Computed values

Crystal	Symmetry	System	Method	Remark	Result	expt.
CaCu2SiS4	I-42m	-	HSE06	-	calculated minimum vertical band gap 3.288 eV	-
Li2Zn2AsP	Cm	-	r²SCAN+D3(BJ)-ATM	-	me* 0.21 m₀	-
Ti4RhPd	P4/mmm	-3% biaxial strain in the (001) plane	AM05	-	atomic volume 15.0 Å3/atom	-
K2B2ZrO6	R-3m	-	r2SCAN	-	atomic volume 12.9 Å3/atom	volume 12.83 Å³/atom (diffraction)
cubic Ti₃Ge	Pm3̄n, No. 223	-	LDA	-	νH 0.319; longitudinal sound speed in the polycrystalline material 6.158 km s⁻¹; vt (polycrystal) 3.175 km s⁻¹; elastic Debye temperature θD 429.4 K	-
hexagonal TeAsBr	P6₃mc, No. 186	at the lattice parameters of TeAsCl	rVV10	-	lowest zone-center optical phonon frequency (negative if imaginary) 35.63 cm⁻¹	-
CoPtSi	F-43m	-	PBEsol+DMFT	-	calculated energy gap 0.00 eV	-
trigonal Ca₂MgF₆	P3̄1m, No. 162	uniaxial strain ε = +3% along [0001]	PBEsol	-	lowest zone-center optical phonon frequency (negative if imaginary) -52.37 cm⁻¹; average high-frequency dielectric constant 2.173; polarization-averaged long-wavelength refractive index 1.474; birefringence (ne − no) -0.041	-
rhombohedral BiLa₆AsO₁₂	R3̄, No. 148	-	r2SCAN	-	me* 1.84 m₀	-
TaAu	P4/nmm	+1.2% uniaxial strain along [100]	r2SCAN	-	density of states within about 0.2 eV of the Fermi energy 0.701 states/eV per atom; average band velocity magnitude at EF 5.542 10⁵ m/s; energy difference ΔE with respect to the unstrained lattice 1.889 meV atom⁻¹; uniaxial tensile stress (negative in compression) 2.353 GPa	-
orthorhombic Zn₂AgHf	Immm, No. 71	-	HSE06	-	density of states within about 0.4 eV of the Fermi energy 0.340 states/eV per atom	-
orthorhombic TiZr₂HfO₈	Cmm2, No. 35	-	PBE0	-	calculated minimum vertical band gap 5.013 eV	-
tetragonal InZnZrHf	I4/mmm, No. 139	10 GPa	HSE06	-	calculated energy gap 0.00 eV	-
tetragonal Hg₅S₂Se₃	I4̄m2, No. 119	-	PET-OMat-S (machine-learned potential)	-	bulk modulus K 43 GPa	-
tetragonal Cu₂YGe₂	I4/mmm, No. 139	-	r2SCAN	-	electrical resistivity at 300 K 14.1 μΩ·cm	-
trigonal Ge₂Sn₄Se₅Te	P3m1, No. 156	biaxial ε∥ = -1%, (112̄0) plane	PBEsol	-	energy difference ΔE with respect to the unstrained lattice 1.501 meV atom⁻¹; mean biaxial stress (tension positive) -0.983 GPa	-
tetragonal PdMgSrGe₂	I4̄m2, No. 119	-	r2SCAN	-	cell length a 4.315 Å; lattice constant c 11.17 Å; crystallographic density Dx 5.806 g/cm^3; mean nearest-neighbor separation 2.723 Å; shortest Ge–neighbor distance in the first coordination shell 2.509 Å; largest Ge–ligand distance in the first coordination shell 2.649 Å	-
spinel CdIn2O4	Fd-3m	+2.4% biaxial strain in the (111) plane	HSE06	without LO-TO splitting	highest phonon wavenumber at q = 0 (without LO–TO splitting) 588 cm⁻¹	-
cubic CoNi	Pm3̄m, No. 221	-	PBEsol	-	atomic volume 10.6 Å3/atom	-
Au2ScBO4	I-4	-	PBEsol	-	lowest zone-center optical phonon frequency (negative if imaginary) -109.4 cm⁻¹	-
monoclinic Sn₂Ge₂S₃Se	Cm, No. 8	biaxial ε∥ = +1%, (001) plane	LDA	-	energy difference ΔE with respect to the unstrained lattice 1.217 meV atom⁻¹; mean biaxial stress (tension positive) 0.921 GPa	-
InAl2N3	Imm2	+0.5% biaxial strain in the (010) plane	PBEsol on HSE06 bands with spin–orbit coupling	-	spherically averaged electron mobility μn (300 K) 682.2 cm²/(V s); mean electron mobility in the plane of strain at 300 K 697.5 cm²/(V s); 300 K electron mobility, perpendicular to the plane of strain 651.9 cm²/(V s); Tr(μh)/3 at T = 300 K 24.95 cm²/(V s); μh (strain-plane average, 300 K) 34.49 cm²/(V s); hole drift mobility perpendicular to the plane of strain (T = 300 K) 5.870 cm²/(V s)	-
tetragonal AgIr₂Cd₃	P4/mmm, No. 123	-	PBEsol+SOC	-	density of states within about 0.2 eV of the Fermi energy 0.441 states/eV per atom	-
pseudocubic Si₃P₄	P4̄3m, No. 215	-	PBEsol	-	formation energy from the elements -0.13 eV per atom	-
trigonal Sn₂Au₂LaBa	P3̄m1, No. 164	-	PBEsol	-	formation energy from the elements -0.81 eV per atom	-
orthorhombic Ta₂Sr₂O₇	Cmcm, No. 63	20 GPa	MN15-L	-	calculated energy gap 3.32 eV	Ta2Sr2O7 (Cmcm) at ambient pressure: band gap 4.6 eV
triclinic Al₄SeS₃Cl₄	P1, No. 1	-	revTPSS	doubtful: it includes the strain energy of another functional's geometry	E_mix (ref. AlSCl and AlSeCl, both C2/m) 1.242 meV atom⁻¹	-
In3Ga2As5	I-4m2	-	r2SCAN	without LO-TO splitting	highest phonon wavenumber at q = 0 (without LO–TO splitting) 257 cm⁻¹	In0.6Ga0.4As (alloy, F-43m): highest zone-centre phonon 255 cm⁻¹ (far-infrared reflectivity)
SnHf3O8	Immm	-	PBEsol	-	atomic volume 12.4 Å3/atom	-
tetragonal ScNaGeO₄	I4̄, No. 82	-	PBEsol	-	me* 0.58 m₀	-
cubic TaZr₃C	Pm3̄m, No. 221	at the lattice parameters of Ti₃TaC	HISS	without LO-TO splitting	highest phonon wavenumber at q = 0 (without LO–TO splitting) 724 cm⁻¹	-
rhombohedral MgRbP₃O₆	R3, No. 146	-	PBEsol	-	lowest zone-center optical phonon frequency (negative if imaginary) 72.92 cm⁻¹; average high-frequency dielectric constant 3.007; polarization-averaged long-wavelength refractive index 1.734; birefringence (ne − no) 0.086	-